compound & space group & system & functional & remark & calculated bandgap [eV] & experimental value \\
\hline
CaAu$_{2}$SiSTe$_{3}$ & Cm & - & DD-PBE0 & - & 1.1 & - \\
Ti2Pd2Au2InAl & P-4m2 & - & LDA & - & 0.0 & - \\
H (hydrogen) & Pa-3 & pressure: 4 GPa & vdW-DF & - & 9.0 & H2 (solid, P63/mmc) at ambient pressure: band gap = 15.0 eV (solid molecular hydrogen) \\
LiHfPtIn & F-43m & on the lattice of LiHfPtAl & DD-RSH-CAM & - & 1.5 & - \\
ordered Ba$_{3}$Sn$_{0.5}$Ge$_{0.5}$O & Fm-3m & - & r²SCAN & - & 0.0 & - \\
PbHgBr$_{2}$I$_{2}$ & C2/m & - & LDA & - & 1.1 & - \\
Ga$_{2}$AlNAs$_{2}$ & I-4m2 & pressure: 10 GPa & HSE12s & - & 0.9 & - \\
ZrGe & Cmcm & +3% biaxial strain in the (001) plane & HSE06 & - & 0.0 & unstrained ZrGe (Pnma): band gap = 0 eV (metallic, no gap) \\
Mo$_{3}$Se$_{2}$Te$_{4}$ & P3m1 & - & HSE06 & - & 0.7 & - \\
KRbAg2ZrTe4 & P2 & - & HSE06 & - & 2.0 & - \\
Rb$_{2}$AuH$_{5}$ & I4mm & constrained to the Cs$_{2}$AuH$_{5}$ lattice & r²SCAN & - & 2.0 & - \\
ordered Ba$_{2.5}$Ca$_{0.5}$SrTa$_{2}$O$_{9}$ & P-6 & - & HSE06 & - & 5.5 & - \\
ordered Mg$_{0.5}$Hg$_{0.5}$SiP$_{2}$ & I-4 & - & M05-2X & - & 4.0 & - \\
RbCsAu4P2 & I-4m2 & - & evGW0@r2SCAN & - & 1.3 & - \\
ordered Sr$_{0.5}$Ca$_{0.5}$I$_{2}$ & P2/m & (100) plane strained biaxially by +1% & r2SCAN+D3(BJ) & - & 4.0 & - \\
Ti$_{2}$TaSi$_{3}$ & P2/m & - & HSE06 & - & 0.0 & - \\
Ta$_{9}$Sn$_{2}$Pb & C2/m & (100) plane strained biaxially by -2.4% & r²SCAN & - & 0.0 & - \\
ordered In$_{0.5}$Al$_{0.5}$S & Pnma & - & HSE12 & - & 1.3 & - \\
HfS2Cl2 & P-1 & - & r²SCAN & - & 2.0 & - \\
Cu$_{2}$CdSiS$_{2}$Te$_{2}$ & C2 & +2% strain applied along the [001] axis & DD-r2SCANH & - & 1.7 & - \\
SrAgIn & C2/m & - & HISS & - & 0.0 & - \\
Sc$_{2}$SiSe & R-3m & - & HSE06 & - & 0.0 & - \\
Sn$_{3}$PbGe$_{4}$Si$_{4}$ & P1 & - & r²SCAN & - & 0.0 & - \\
TiW$_{2}$Sb & P4$_{2}$/mmc & - & HSE06 & - & 0.0 & - \\
AuCrO$_{2}$ & R-3m & - & PBEsol+DMFT & not the ground state & 1.5 & - \\
ordered In$_{0.25}$Ga$_{0.75}$N & Pmm2 & pressure: 16 GPa & AM05 & - & 1.4 & In0.25Ga0.75N (alloy, wurtzite, P63mc): band gap = 2.71 eV (film, spectroscopic ellipsometry) \\
Li3N & Pm-3m & - & HISS & - & 2.2 & Li3N (P6/mmm): band gap = 2.2 eV (300 K) \\
ordered Rb$_{0.5}$K$_{1.5}$NaAs & P3m1 & - & r²SCAN & - & 0.6 & - \\
hexagonal zinc telluride & P6$_{3}$mc & (0001) plane strained biaxially by +2.4% & TASK & - & 2.3 & ZnTe (P63mc): band gap = 2.3 eV (nanostructure, micro-photoluminescence of single nanowires at room temperature) \\
SnAs (tin arsenide) & P6$_{3}$/mmc & constrained to the AlAs lattice & M06-SX & - & 0.0 & - \\
YAlSbAsO$_{8}$ & I-4m2 & constrained to the YScSbAsO$_{8}$ lattice & HISS & - & 4.1 & - \\
SrMg2Sn2 & I4/mmm & +1.2% uniaxial strain along [110] & HSE06 & - & 0.0 & - \\